{"formula": "ilmenite-type SnMgO3", "sg": "R-3, No. 148", "case": "at a pressure of 2.5 GPa", "xc": "HSE06@PBE", "calculated lowest direct band-gap energy E_dir [eV]": 4.750}
{"formula": "InGaAl2Sb4", "sg": "Pmm2", "xc": "GW (G0W0 from PBE)", "calculated lowest direct band-gap energy E_dir [eV]": 1.117}
{"formula": "Tl2As2TiS6", "sg": "P-3, No. 147", "xc": "optB88-vdW", "calculated lowest direct band-gap energy E_dir [eV]": 1.126}
{"formula": "SnZrHfGeO8", "sg": "Pm, No. 6", "xc": "GLLB-SC", "calculated lowest direct band-gap energy E_dir [eV]": 4.322}
{"formula": "S", "sg": "P3_121, No. 152", "xc": "DFT-PBE", "remark": "doubtful: it relaxed to a cell whose proportions differ from the given one's by over 8%", "calculated lowest direct band-gap energy E_dir [eV]": 2.486}
{"formula": "β-GaAlO3", "sg": "C2/m", "case": "-3% uniaxial strain along [010]", "experiment": "GaAlO3 (alloy, R-3c): band gap = 6.45 eV (film, XPS energy-loss onset)", "xc": "DFT-PBE", "calculated lowest direct band-gap energy E_dir [eV]": 3.460}
{"formula": "NbPb2ScO6", "sg": "Amm2, No. 38", "case": "(001) in-plane biaxial strain of -1.5%", "experiment": "unstrained NbPb2ScO6 (alloy, Pm-3m): band gap = 3.2 eV (optical absorption edge)", "xc": "MS2", "calculated lowest direct band-gap energy E_dir [eV]": 2.867}
{"formula": "CoVSi", "sg": "F-43m, No. 216", "xc": "HSEsol", "calculated lowest direct band-gap energy E_dir [eV]": 1.956}
{"formula": "HfSnSi2O8", "sg": "I-4m2", "xc": "DFT-HSE06", "calculated lowest direct band-gap energy E_dir [eV]": 4.631}
{"formula": "BeCd3S2Se2", "sg": "Cmm2, No. 35", "xc": "LDA (VWN)", "calculated lowest direct band-gap energy E_dir [eV]": 1.169}
{"formula": "CaSrTi2O6", "sg": "P4/mmm", "xc": "LAK", "calculated lowest direct band-gap energy E_dir [eV]": 2.698}
{"formula": "PbGe3Se4", "sg": "Cm", "case": "-2% biaxial strain in the (010) plane", "xc": "DFT-HSE06", "calculated lowest direct band-gap energy E_dir [eV]": 0.459}
{"formula": "Na2K2OCl2", "sg": "I4/mmm, No. 139", "case": "using the K2Na2OBr2 cell parameters", "xc": "HSE06@PBE", "calculated lowest direct band-gap energy E_dir [eV]": 2.674}
{"formula": "Ti2ZrPb3O9", "sg": "Cmmm, No. 65", "xc": "PW91", "calculated lowest direct band-gap energy E_dir [eV]": 2.127}
{"formula": "InGaN2", "sg": "P-4m2", "experiment": "In0.5Ga0.5N (alloy, wurtzite, P63mc): band gap = 1.75 eV (film, 295 K, optical absorption)", "xc": "PBE0", "calculated lowest direct band-gap energy E_dir [eV]": 1.900}
{"formula": "BaSrTi2O6", "sg": "Fm-3m", "case": "at 7.5 GPa", "experiment": "BaSrTi2O6 (alloy, Pm-3m): smallest direct gap = 3.96 eV (film, optical transmittance)", "xc": "DFT-PBE", "calculated lowest direct band-gap energy E_dir [eV]": 1.901}